Calculated properties

formula  space group  case  functional  remark  result  experimental value
ZnSnSeTe  P-6m2  -  rev-vdW-DF2  -  atomic volume 34.1 Å^3/atom  -
RuCo2PdSi8  R3m  -  PET-OMat-S (machine-learned potential)  -  lowest zone-center optical phonon frequency (negative if imaginary) 60.33 1/cm  -
cubic BaTiO3  Pm-3m  +3% biaxial strain in the (110) plane  PBEsol  -  atomic volume 13.2 Å^3/atom  unstrained BaTiO3 (Pm-3m): volume 12.86 Å³/atom (diffraction)
Mn2FeCo  Pmm2  -  PBE  doubtful  atomic volume 10.4 Å^3/atom  -
rutile VO2  P42/mnm  +2.25% biaxial strain in the (110) plane, other dimensions held  PBEsol  -  calculated VBM–CBM gap 0.00 eV  unstrained VO2 (P21/c): band gap 0.7 eV (300 K)
WMo3  P2/m  +2.4% uniaxial strain along [001], other dimensions held  r2SCAN  doubtful  strain-induced change in total energy 12.50 meV/atom  -
ZrTaSe2Te2  Cm  -  PBE+D3(BJ)  -  average of the 6 shortest interatomic distances from the Zr site 2.817 Å  -
ordered Ge0.5Sn0.5O  P4mm  -  vdW-DF2  -  E_f -1.40 eV/atom  -
MoTe2  -  atomically thin sheet  PBE  -  VBM depth below vacuum 4.80 eV  -
ScGaBi2O6  R3  +1.6% uniaxial strain along [11-20], other dimensions held  PBE  -  strain-induced change in total energy 1.782 meV/atom; uniaxial stress (+ tensile, − compressive) 3.046 GPa  -
ordered Mg0.5Zn0.5O  Pmc21  -  PET-MAD-S 1.6 (machine-learned potential)  -  lowest zone-center optical phonon frequency (negative if imaginary) 98.99 1/cm  -
GeBi2Te4  -  atomically thin sheet  PBEsol  without LO-TO splitting  highest-frequency Γ mode without LO–TO splitting 157 1/cm  -
ordered In0.6Ga0.4Sb  R3m  +0.75% biaxial strain in the (0001) plane  LDA  -  strain-induced change in total energy 1.136 meV/atom; avg. in-plane stress (+ = tension) 0.736 GPa  -
ordered LiTa0.5Nb0.5O3  R3  +3.6% uniaxial strain along [0001]  PBEsol  -  conduction-band effective mass 1.28 m_0  -
TaCrMo2P4  Pmm2  -  r2SCAN  -  atomic volume 14.3 Å^3/atom  -
cotunnite HfO2  Pnma  -  MACE-MPA-0+D3(BJ) (machine-learned potential)  -  atomic volume 9.9 Å^3/atom  HfO2 (P21/c): volume 11.53 Å³/atom (diffraction)
Al2NCl  -  sheet, +1.5% biaxial strain in its plane  PBE  -  VBM depth below vacuum 5.37 eV  -
IrMoO5  Pmma  -  optB88-vdW  -  atomic volume 11.7 Å^3/atom  -
AgAlTe2  P-3m1  +3% biaxial strain in the (0001) plane, other dimensions held  PW91  -  mean Fermi speed 3.950 10⁵ m/s; strain-induced change in total energy 15.75 meV/atom; avg. in-plane stress (+ = tension) 3.135 GPa  -
ordered In0.5Ga0.25Al0.25N  I-4  -  WC  -  calculated smallest direct gap 1.054 eV  -
ordered Ga1.5Al0.5O3  Cm  +1.2% uniaxial strain along [100]  CHGNet 0.3.0 (machine-learned potential)  -  strain-induced change in total energy 0.576 meV/atom; uniaxial stress (+ tensile, − compressive) 1.416 GPa  -
MoFe2Al  Fm-3m  -  PBE  not the ground state  K_0 226 GPa  -
monoclinic ZrO2  P21/c  -1.5% biaxial strain in the (001) plane  PET-OMAD-S (machine-learned potential)  -  atomic volume 11.5 Å^3/atom  unstrained ZrO2 (P21/c): volume 11.70 Å³/atom (diffraction)
ferroelectric LiTaO3  R3c  -1.2% biaxial strain in the (0001) plane  PBEsol0  -  calculated VBM–CBM gap 6.10 eV  unstrained LiTaO3 (R3c): band gap 4.7 eV
ZrGeO4  Pmc21  -  PBE  -  mass per unit volume 5.316 g/cm³; mean NN distance 1.951 Å; lattice parameter along the a axis 3.174 Å; lattice parameter b 5.235 Å; unit cell dimension c 8.567 Å; average of the 7 shortest interatomic distances from the Ge site 2.124 Å  -
MgSiN2  P3m1  -  r2SCAN  -  calculated VBM–CBM gap 2.14 eV  MgSiN2 (Pna21): band gap 5.6 eV (X-ray emission and absorption)
MgO  P42/mnm  +2% uniaxial strain along [001]  PBEsol  -  hole effective mass (harmonic mean over directions) 1.984 m_0; strain-induced change in total energy 1.710 meV/atom; uniaxial stress (+ tensile, − compressive) 2.272 GPa  -
ordered Zr0.5Ti0.5Si  Pmn21  -  PBE  -  atomic volume 16.4 Å^3/atom  -
Ge3Si2C  Imm2  -  PBE  -  average DOS within approximately ±0.2 eV of the Fermi level 0.051 states/eV per atom  -
ordered W0.375Mo0.625  C2  +1.2% biaxial strain in the (001) plane  EAM (force field)  -  atomic volume 16.0 Å^3/atom  -
GeS2-II  -  -  TASK  -  calculated smallest direct gap 3.584 eV  -
ordered Mg0.375Zn0.625Te  Pmm2  Pmm2 order with 54% unlike pairs  r2SCAN  -  lattice parameter along the a axis 4.404 Å; lattice parameter b 17.65 Å; unit cell dimension c 6.270 Å; mass per unit volume 4.841 g/cm³; mean NN distance 2.681 Å  -